Crystal, Space group, System, experiment, Theory, Remark, Result
V3Mn2Al2, R-3m, "neutral Mn-on-Al antisite, 28-atom cell", -, MGGAC, "doubtful: the cells may be in different spin or electronic states, so their differences needn't come from the stated change", spin polarisation near the Fermi level 17.62 %; net spin moment of the cell 15.87 μB
rhombohedral CuCo₃TaTi, "R3m, rhombohedral", "Zr atom occupying a Ti lattice site, 1 in 4", -, optB88-vdW, -, density of states within about 0.4 eV of the Fermi level 1.315 states/eV per atom
orthorhombic Pt₂ZrHfLa₂, "Ibam, orthorhombic", "(001)-oriented surface, 9.3 Å film", -, HISS, doubtful: it includes the strain energy of another functional's geometry, surface energy 1.4 J/m2
orthorhombic InSbSe₃, "Pnma, orthorhombic", "(100)-oriented surface, 5.0 Å film", bulk InSbSe3 (Pnma): band gap 0.92 eV (optical measurement), HSE, -, calculated smallest direct gap 1.124 eV